When Al$_2$PdO$_4$ [P2/m] is calculated with DFT-r2SCAN, the heat of formation is -2.49 eV/atom.

Measurements on MoSi2 (I4/mmm) find a formation enthalpy of -132 kJ/mol (298 K, Knudsen effusion). We ran DFT-PBEsol on alpha-MoSi$_2$ and found that its heat of formation is -0.60 eV/atom.